Simulation summary

formula	symmetry	system	theory	remark	result	measured
cubic ordered CdTe₀.₂₅S₀.₇₅	P-43m	-	DFT (LDA)	-	density ρ 5.348 g/cc; average nearest-neighbour interatomic distance 2.549 Å; a-axis lattice constant 5.935 Å; mean S–neighbor distance (4 nearest neighbors) 2.524 Å; mean Te–neighbor distance (4 nearest neighbors) 2.719 Å	-
cubic diamond (C)	-	substitutional P impurity, 1-in-54 replacement	DFT (r2SCAN)	doubtful	net μ_spin per cell 0.214 μB; max. atomic spin moment m_s 0.011 μB	-
Hg3Zn3Te2SSe3	P31m	-	DFT-PBE	-	volume 28.2 Å³ per atom	-
intermetallic Mn₂PdNi	-	slab cut parallel to the (110) plane, ≈8-Å-thick layer with the outermost Mn substituted by Cr, indices in the ordered crystal's lattice basis	DFT-PBEsol	-	net spin moment 2.02 Bohr magnetons per atom	-
trigonal ordered Ga₀.₅Al₀.₅P	P3m1	neutral P monovacancy (next to 3 Al and 1 Ga), 36-atom host supercell	DFT-PBE	doubtful	net μ_spin per cell 0.248 μB; max. atomic spin moment m_s 0.047 μB	-
Janus SSeSn	P3m1	isolated sheet, layer count 3	HSE06@PBE	-	computed energy band gap 1.26 eV	SSeSn (alloy, P-3m1): band gap 1.59 eV (nanostructure, diffuse reflectance)
tetragonal ordered Hf₀.₅Zr₀.₅O₂ (100) surface	I-4m2	slab thickness = 8.0 Å	HSE06@PBE	-	electron affinity (EA) 2.09 eV	-
Te	-	slab cut parallel to the (10-11) plane, ca. 10 Å thick	DFT (r2SCAN)	-	work function φ 4.43 eV	-
β-N₄Si₃ (0001) surface	P6₃/m	slab thickness = 7.3 Å	PBE+D3(BJ)	-	electron affinity (EA) 3.88 eV	N4Si3 (amorphous): electron affinity 2.1 eV
Fe2Ni	I4/mmm	-	PET-OMat-S (machine-learned potential)	-	lowest q = 0 optical phonon frequency ν_opt (minus sign if imaginary) 151.4 cm^-1	-
B2 MgAu	Pm-3m	neutral Mg-on-Au antisite, 32-atom cell, Mg-rich	SCAN	doubtful: it includes the strain energy of another functional's geometry	ΔE_f -0.84 eV	-
orthorhombic ordered Ga₀.₂Al₀.₈Sb	Imm2	-	PBE+D4	-	average electron effective mass 0.16 m0	-